crystal  symmetry  case  functional  computed electronic band gap [eV]  experiment
1T-SnSe2  P-3m1, #164  uniaxial strain ∥ [11-20]: +1.5%  GW (G0W0@PBE)  0.64  SnSe2 (P-3m1): band gap 1.03 eV (n-type)
alpha-Si3N4  -  biaxially strained by +1% in the (0001) plane  PBE  4.49  unstrained Si3N4 (P31c): optical gap 5.6 eV (powder, diffuse reflectance edge)
cubic perovskite KBiO3  Pm-3m  -  PW91  0.00  KBiO3 (phase not stated): band gap 2.04 eV
SnGeSe2  Pmc21, #26  (001) biaxial strain, ε∥ = +1%, ε⊥ = 0  HSE06@PBE  1.18  -
cubic CaTiO3  Pm-3m  -  GW (G0W0@PBE)  3.39  CaTiO3 (Pnma): band gap 3.5 eV (powder)
ZnCdSSe  P3m1, #156  -  GW (G0W0@PBE)  1.95  Cd0.5Zn0.5S0.5Se0.5 (wurtzite, P63mc): band gap 2.45 eV (film, 300 K, optical transmission)
SnVS4  P3m1, #156  in the unit cell of VSnSe4  PBE+D3(BJ)  0.00  -
SbI3Cl8  P-1, #2  uniaxial strain ∥ [100]: -0.5%  HSE06@PBE  1.80  -
tetragonal TiPbO3  P4mm, #99  biaxially strained by -0.8% in the (110) plane  PBE0  3.61  -
AlInP2  P-4m2, #115  -  PBE0@PBE  2.91  Al0.5In0.5P (alloy, F-43m): smallest direct gap 2.69 eV (film, 5 K)
SnSi4  Cm, #8  -  PBEsol  0.00  -
SnNa2Cl6  Fm-3m, #225  -  HSE06@PBE  3.68  -